First-principles data

When Co2InFeO5 (P63/mmc) is calculated with PBE+U, the lattice constant a is 3.378 Å and the lattice constant c is 22.52 Å.

In the lab, PtSi (Pnma) shows a = 5.61, b = 3.6, c = 5.95 Å (powder, X-ray diffraction, on the paper's own axes) and a density of 12.394 g/cm³ (MnP type, X-ray density). When orthorhombic PtSi (Pnma) is calculated with PBE, the lattice constant a is 5.654 Å, the lattice constant b is 3.629 Å, the lattice constant c is 5.993 Å, the density is 12.05 g/cm³ and the mean distance to the nearest neighbour is 2.438 Å.

When Sc₃Ni₉Ga₄ intermetallic (Pm3̄m) is calculated with PBE, the lattice constant a is 5.959 Å.

When Li₅AgCl₆ (lithium silver chloride) (C2/m) (biaxially strained by +1% in the (010) plane) is calculated with LDA, the lattice constant a is 18.82 Å, the lattice constant b is 3.534 Å, the lattice constant c is 6.267 Å, the density is 3.000 g/cm³, the mean distance to the nearest neighbour is 2.506 Å and the shortest distance from Cl to its first shell of neighbours is 2.468 Å.

Measurements on ZnSiN2 (Pna21) find a = 5.246, b = 6.28, c = 5.022 Å (powder XRD, on the paper's own axes). We ran PBEsol on wurtzite-derived ZnSiN₂ (uniaxially strained by -1.5% along [100]) and found that its lattice constant a is 5.162 Å, its lattice constant b is 6.276 Å, its lattice constant c is 5.038 Å, its density is 4.944 g/cm³, its mean distance to the nearest neighbour is 1.812 Å and its shortest distance from Zn to its first shell of neighbours is 2.023 Å.

We ran PBEsol on PtCoSi₄ (platinum cobalt silicide) (R3̄m) (at a pressure of 16 GPa) and found that its lattice constant a is 3.785 Å, its lattice constant c is 38.06 Å, its density is 7.731 g/cm³, its mean distance to the nearest neighbour is 2.267 Å and its mean distance from the Pt site to its 8 nearest neighbours is 2.414 Å.

We ran PBEsol on Sr2HfZrO6 (Pmm2) and found that its lattice constant a is 4.105 Å, its lattice constant b is 8.216 Å, its lattice constant c is 4.144 Å, its density is 6.427 g/cm³, its mean distance to the nearest neighbour is 2.166 Å and its shortest distance from O to its first shell of neighbours is 2.011 Å.

When ordered Sn₀.₁₂₅Ge₀.₇₅Si₀.₁₂₅ (Cm) (biaxially strained by -3% in the (001) plane) is calculated with PBEsol, the lattice constant a is 14.65 Å, the lattice constant b is 3.940 Å, the lattice constant c is 7.082 Å, the density is 5.267 g/cm³, the mean distance to the nearest neighbour is 2.422 Å and the shortest distance from Sn to its first shell of neighbours is 2.518 Å.

We ran PBEsol on an isolated sheet of VSnSe₄ (vanadium tin selenide) (uniaxial strain of -1% in the sheet plane, transverse to the shortest primitive vector) and found that its lattice constant a is 3.475 Å, its lattice constant b is 6.506 Å, its mean distance to the nearest neighbour is 2.515 Å, its height between the outermost atoms is 3.138 Å, its shortest distance from V to its first shell of neighbours is 2.459 Å and its longest distance from V to its first shell of neighbours is 2.504 Å.

In experiments on LaP (Fm-3m), a = 6.025 Å (NaCl type) and the density is 5.157 g/cm³ (X-ray). We ran PBE on B1 LaP and found that its lattice constant a is 6.053 Å, its density is 5.087 g/cm³, its mean distance to the nearest neighbour is 3.027 Å, its shortest distance from P to its first shell of neighbours is 3.027 Å and its longest distance from P to its first shell of neighbours is 3.027 Å.

We ran PBEsol on Li₃Cd intermetallic (Fm3̄m) and found that its lattice constant a is 6.565 Å, its density is 3.127 g/cm³, its mean distance to the nearest neighbour is 2.843 Å, its shortest distance from Li to its first shell of neighbours is 2.843 Å and its longest distance from Li to its first shell of neighbours is 2.843 Å.

When Fe₆Co₅Ni intermetallic (Cmmm) (biaxially strained by -1% in the (001) plane) is calculated with r2SCAN, the lattice constant a is 3.979 Å, the lattice constant b is 11.93 Å, the lattice constant c is 5.736 Å, the density is 8.396 g/cm³, the mean distance to the nearest neighbour is 2.443 Å and the shortest distance from Co to its first shell of neighbours is 2.439 Å.